Computed values

Ba₂ZnSeO₆ (space group Fm3̄m, #225), +2.4% (001) biaxial strain; PET-MAD-S 1.6+D3(BJ) (machine-learned potential); volume: 12.7 Å³ per atom
ScPO₄ (space group P2₁/c, #14); PET-OMAD-S (machine-learned potential); volume: 9.3 Å³ per atom [measured: ScPO4 (I41/amd): volume = 10.43 Å³/atom (diffraction)]
Ga3Al2Bi3Sb2 (space group C2), +1.6% biaxial strain in the (001) plane; r2SCAN; volume: 31.5 Å³ per atom
Cu₂AgSn₂ (space group P3̄m1, #164); optB88-vdW; volume: 20.5 Å³ per atom
ordered Ga₀.₈Al₀.₂P₀.₂Sb₀.₈ (space group R3m, #160); r2SCAN; volume: 27.2 Å³ per atom
Ru2Pt3 (space group R-3m), +1.6% biaxial strain in the (0001) plane; HSE06; volume: 14.7 Å³ per atom
ordered In₀.₅Ga₀.₅As₀.₂₅P₀.₅Sb₀.₂₅ (space group P2, #3), pressurized to 0.5 GPa; SevenNet-l3i5 (machine-learned potential); volume: 26.2 Å³ per atom
MgHg₂Se₃ (space group P6₃mc, #186); OFR2; volume: 28.0 Å³ per atom
Cd₇S₃SeTe₃ (space group R3m, #160); PET-OMat-S (machine-learned potential); volume: 30.8 Å³ per atom
MgLaAgP2 (space group Cm); LDA; volume: 21.1 Å³ per atom
SrRuTeO₆ (space group P312, #149); HSE06; volume: 14.1 Å³ per atom
YNbN2 (space group P63/mmc), +4.5% biaxial strain in the (0001) plane; optB86b-vdW; volume: 12.9 Å³ per atom
BaSr₂TiSn₂O₉ (space group P3m1, #156); r2SCAN; volume: 13.1 Å³ per atom
L21 ZrRu₂Sn, +0.5% (001) biaxial strain; MS-PBEl; volume: 16.7 Å³ per atom
LuPb (space group Cmcm, #63); HISS; volume: 27.5 Å³ per atom
NaIn₂GaI₄ (space group P2/m, #10), uniaxial [001] strain of +1.5%; PET-MAD-S 1.6 (machine-learned potential); volume: 38.2 Å³ per atom
Ti₂AgPdGa₂ (space group P6̄m2, #187), pressurized to 12 GPa; PBEsol; volume: 14.3 Å³ per atom
LaAu4 (space group I4/mmm); PBEsol; volume: 20.9 Å³ per atom
TaNbAsBi (space group Pc, #7); r2SCAN+SOC; volume: 20.2 Å³ per atom
Ti₃CuRh₂ (space group P4/mmm, #123); PET-OMat-S (machine-learned potential); volume: 14.8 Å³ per atom
BaSi2 (space group P4332), +1% uniaxial strain along [001]; vdW-DF3-opt2; volume: 25.4 Å³ per atom [measured: unstrained BaSi2 (P-3m1): volume = 25.20 Å³/atom (diffraction)]
SrRhCoAs₂ (space group I4̄m2, #119); LDA; volume: 18.1 Å³ per atom
Mg3CdTeS3 (space group R3m); PET-OMat-S (machine-learned potential); volume: 26.3 Å³ per atom
MoCuAl2 (space group P4/mmm); PBEsol; volume: 13.8 Å³ per atom